Calculated properties

Task: estimate the r2SCAN result for the yttrium rhodium germanide Y2RhGe2 (space group P4/mbm, no. 127).
Answer: electrons per atom (filled shells, Ge 4p) 2.9 and band centre from the Fermi level (filled shells, Ge 4p) -2.91 eV

Q: What does r2SCAN+rVV10 give for the potassium lutetium arsenide K3Lu2As3 (space group P2_1/m, no. 11)?
A: The volume is 33.8 Å³/atom.

Task: estimate the r2SCAN result for the strontium nickel arsenide SrNi2As2 (space group I4/mmm, no. 139) (remark: metallic, and in good metals electrons carry most of the heat).
Answer: bulk over shear modulus 2.02, longitudinal sound speed 4.11 km/s, transverse sound speed 2.25 km/s, mean sound speed 2.50 km/s, Debye temperature 283 K and minimum lattice thermal conductivity 0.69 W/(m K)
When it is measured, the Debye temperature is 244 K (ThCr2Si2-type tetragonal, single crystal, calorimetric, specific heat).

Q: What does r2SCAN give for Y4IrAg3 (space group R-3m)?
A: The unscreened plasma energy of free electrons is 4.51 eV, the least unscreened plasma energy over polarisations is 4.33 eV, the lowest plasmon is 11.82 eV, the plasmonic quality −ε1/ε2 at 633 nm is 0.39, the sunlight absorbed by an opaque piece is 42 % and the daylight through a 10 nm film is 48 %.

Q: What does r2SCAN give for intermetallic PtCu2Zn (space group P4/mmm, no. 123)?
A: The states at the Fermi level per eV per atom of its element (Pt 5d) is 0.16, the states at the Fermi level per eV per atom of its element (Cu 3d) is 0.050 and the states at the Fermi level per eV per atom of its element (Zn 3d) is 0.009.

Q: What does r2SCAN+rVV10 give for ordered AlSb0.5P0.5 (space group P-4m2, no. 115)?
A: The hole mass (in the ab plane) is 0.30 m_e and the hole mass (along c) is 0.55 m_e.

Task: estimate the r2SCAN result for CuAsSe (space group Pnma, no. 62).
Answer: interband ε2 (0.5 eV) 7.0, interband ε2 (0.75 eV) 9.4, interband ε2 (1 eV) 12, interband ε2 (1.25 eV) 9.8, interband ε2 (1.5 eV) 8.3 and interband ε2 (2 eV) 11

Task: estimate the r2SCAN result for intermetallic CaAuZn11 (space group C2/m, no. 12).
Answer: colour CIELAB (L*) 88, colour CIELAB (a*) 0.00, colour CIELAB (b*) 0.00 and colour CIELAB (C*) 0.00

Task: estimate the r2SCAN+U result for the barium protactinium tungsten oxide Ba2PaWO6 (space group Fm-3m, no. 225).
Answer: energy above hull 78 meV/atom and density 8.31 g/cm³

Task: estimate the r2SCAN result for the zirconium ruthenium phosphide Zr5Ru19P12 (space group P-62m, no. 189).
Answer: elastic constant (C11) 370 GPa, elastic constant (C12) 242 GPa, elastic constant (C13) 170 GPa, elastic constant (C33) 362 GPa and elastic constant (C44) 126 GPa

Q: What does r2SCAN+rVV10 give for C11H12Au2Cl8N2 (space group Ima2, no. 46)?
A: The field gradient Vzz (N) is -2.91 ×10²¹ V/m², the field gradient's asymmetry (N) is 0.41, the quadrupole coupling size (N) is 1.44 MHz and the highest NQR line (N) is 1.22 MHz.

Q: What does r2SCAN give for the calcium silver silicide Ca2AgSi3 (space group Fmmm, no. 69)?
A: The interband ε2 (0.5 eV) is 10, the interband ε2 (0.75 eV) is 14, the interband ε2 (1 eV) is 20, the interband ε2 (1.25 eV) is 12, the interband ε2 (1.5 eV) is 9.1 and the interband ε2 (2 eV) is 13.

Task: estimate the r2SCAN result for intermetallic Sr3Zn4Ga2 (space group C2/m, no. 12).
Answer: bulk modulus 40 GPa

Q: What does r2SCAN give for the silver scandium sulfide AgSc6S4 (space group Cmcm, no. 63)?
A: The formation energy is -1.61 eV/atom.

Task: estimate the r2SCAN result for the iron palladium germanide Fe2Pd6Ge (space group Fmmm, no. 69).
Answer: net magnetic moment 0.87 μB/atom

Task: estimate the r2SCAN result for intermetallic LaPt4In (space group F-43m, no. 216).
Answer: unscreened plasma energy of free electrons 3.19 eV, lowest plasmon 12.43 eV, sunlight absorbed by an opaque piece 43 %, daylight through a 10 nm film 15 % and mean interband ε2 from 800 to 2500 nm 37